DFT results

compound, space group, case, theory, remark, result, observed
GeBi2Se2Te2, R-3m, -, LDA, -, average DOS within approximately ±0.2 eV of the Fermi level 0.380 states/eV per atom, -
TiCrPd4, "C2/m, #12", -, AM05, not the ground state, average DOS within approximately ±0.2 eV of the Fermi level 0.767 states/eV per atom; spin polarisation in the vicinity of the Fermi level 7.88 %; largest atomic spin magnetic moment 2.564 μB, -
ZrCu4Ga, "F-43m, #216", -, LDA, -, average DOS within approximately ±0.2 eV of the Fermi level 0.630 states/eV per atom, -
NiAg3, P4/nmm, on the lattice of NiPt3, MS2, -, average DOS within approximately ±0.2 eV of the Fermi level 0.434 states/eV per atom; spin polarisation in the vicinity of the Fermi level -30.42 %; largest atomic spin magnetic moment 0.534 μB, -
HfN, "P6_3/mmc, #194", started as P63/mmc, HSE06, -, average DOS within approximately ±0.2 eV of the Fermi level 0.203 states/eV per atom, -
VGaSe2, R-3m, -, revTPSS, -, average DOS within approximately ±0.2 eV of the Fermi level 0.576 states/eV per atom; mean carrier speed at the Fermi energy 4.194 10⁵ m/s, -
Bi-IV, "Cmce, #64", -, r²SCAN, -, average DOS within approximately ±0.2 eV of the Fermi level 0.514 states/eV per atom, -
Mg4TaAg5, P4/mmm, -, r2SCAN+SOC, -, average DOS within approximately ±0.2 eV of the Fermi level 0.393 states/eV per atom, -
Mg2Ni3Si, "R-3m, #166", -3% uniaxial strain along [0001], r²SCAN, -, average DOS within approximately ±0.2 eV of the Fermi level 0.339 states/eV per atom; E(ε) − E(0) 9.480 meV atom⁻¹; longitudinal stress in uniaxial tension (+) or compression (−) -7.782 GPa, -
L12 Ni3Ge, -, -, LDA, -, average DOS within approximately ±0.2 eV of the Fermi level 0.556 states/eV per atom; mean carrier speed at the Fermi energy 1.501 10⁵ m/s; polycrystalline shear modulus in the Voigt-Reuss-Hill approximation 105.0 GPa; Young's modulus (Voigt–Reuss–Hill average) 275.5 GPa; elastic modulus C11 351.3 GPa; elastic modulus C12 191.2 GPa, "C11 263 GPa (single crystal), C12 143 GPa (single crystal)"
Hf2InTe4, "P2/m, #10", "+3% uniaxial strain along [010], other dimensions held", HSE06, -, average DOS within approximately ±0.2 eV of the Fermi level 0.337 states/eV per atom; E(ε) − E(0) 6.036 meV atom⁻¹; longitudinal stress in uniaxial tension (+) or compression (−) 1.872 GPa, -
Au6NiBi, "P4/mmm, #123", -, r²SCAN, -, average DOS within approximately ±0.2 eV of the Fermi level 0.378 states/eV per atom; polycrystalline shear modulus in the Voigt-Reuss-Hill approximation 6.11 GPa; Young's modulus (Voigt–Reuss–Hill average) 18.05 GPa; elastic modulus C11 135.5 GPa; elastic modulus C12 123.2 GPa; elastic modulus C13 121.5 GPa, -
Mg4Pt3Al, "P4/mmm, #123", -, r2SCAN-L, -, average DOS within approximately ±0.2 eV of the Fermi level 0.321 states/eV per atom, -
HfSnMgN, "Cmcm, #63", on the lattice of HfSnZnN, LDA, -, average DOS within approximately ±0.2 eV of the Fermi level 0.350 states/eV per atom, -
Ba4Pt, "Pm-3m, #221", +1.5% biaxial strain in the (001) plane, optB88-vdW, -, average DOS within approximately ±0.2 eV of the Fermi level 0.788 states/eV per atom, -
Bi2AsS, "R-3m, #166", -, AM05, -, average DOS within approximately ±0.2 eV of the Fermi level 0.504 states/eV per atom; mean carrier speed at the Fermi energy 8.267 10⁵ m/s, -
Mo2GaC MAX phase, -, -, LDA (VWN), -, average DOS within approximately ±0.2 eV of the Fermi level 0.578 states/eV per atom, -
Mn2RuGaN, "P4/mmm, #123", -, LDA, -, average DOS within approximately ±0.2 eV of the Fermi level 0.932 states/eV per atom; spin polarisation in the vicinity of the Fermi level -9.91 %; largest atomic spin magnetic moment 1.615 μB, -
AgIn4, "R-3m, #166", -, HSEsol, -, average DOS within approximately ±0.2 eV of the Fermi level 0.375 states/eV per atom, -
VW5Sn2, "P-4m2, #115", -, r²SCAN, -, average DOS within approximately ±0.2 eV of the Fermi level 0.529 states/eV per atom, -
CrMoO3, R-3c, -, LDA+U, -, average DOS within approximately ±0.2 eV of the Fermi level 0.251 states/eV per atom; spin polarisation in the vicinity of the Fermi level 100 %; largest atomic spin magnetic moment 3.546 μB, -
Sr2Au4AgSn3, "P-4m2, #115", "+2% biaxial strain in the (001) plane, other dimensions held", r²SCAN, -, average DOS within approximately ±0.2 eV of the Fermi level 0.344 states/eV per atom; E(ε) − E(0) 8.541 meV atom⁻¹; mean biaxial stress (tension positive) 2.625 GPa, -
Cs2IrF6, "Fm-3m, #225", -, PBEsol, -, average DOS within approximately ±0.2 eV of the Fermi level 0.908 states/eV per atom; spin polarisation in the vicinity of the Fermi level -99.53 %; largest atomic spin magnetic moment 0.489 μB, -
TiNbPd8, "P4/m, #83", at 4 GPa, optPBE-vdW, -, average DOS within approximately ±0.2 eV of the Fermi level 0.875 states/eV per atom, -
Ru2AgCu5, "P3m1, #156", -1.5% uniaxial strain along [0001], MS-B86bl, -, average DOS within approximately ±0.2 eV of the Fermi level 0.764 states/eV per atom; E(ε) − E(0) 2.876 meV atom⁻¹; longitudinal stress in uniaxial tension (+) or compression (−) -3.796 GPa, -
Cu2Se3, Cmcm, +1.6% biaxial strain in the (010) plane, mBEEF, -, average DOS within approximately ±0.2 eV of the Fermi level 0.485 states/eV per atom, -
Sn2TaSe4Te2, "P3m1, #156", -, LDA, -, average DOS within approximately ±0.2 eV of the Fermi level 0.612 states/eV per atom, -
tetragonal TiRh, -, +1.5% uniaxial strain along [001], LDA, "doubtful: the average over energy may be far from the value at the Fermi level itself, and can even change the other way", average DOS within approximately ±0.2 eV of the Fermi level 1.210 states/eV per atom, -
VWCN, "P3m1, #156", +0.8% uniaxial strain along [1-100], r²SCAN, -, average DOS within approximately ±0.2 eV of the Fermi level 0.538 states/eV per atom; E(ε) − E(0) 0.947 meV atom⁻¹; longitudinal stress in uniaxial tension (+) or compression (−) 3.228 GPa, -
MnAu2, "I4/mmm, #139", -, WC, -, average DOS within approximately ±0.2 eV of the Fermi level 0.316 states/eV per atom; mean carrier speed at the Fermi energy 8.045 10⁵ m/s; spin polarisation in the vicinity of the Fermi level 0.09 %; largest atomic spin magnetic moment 3.744 μB, "ordered moment 3.6 μB (powder, for Mn, 0 K, neutron diffraction)"
Y4NO3, Pm-3m, -, r2SCAN+rVV10, -, average DOS within approximately ±0.2 eV of the Fermi level 0.295 states/eV per atom, -
ZnPt4Ni2Pd2, Imm2, -, HSE06, -, average DOS within approximately ±0.2 eV of the Fermi level 0.395 states/eV per atom; spin polarisation in the vicinity of the Fermi level -15.43 %; largest atomic spin magnetic moment 1.457 μB, -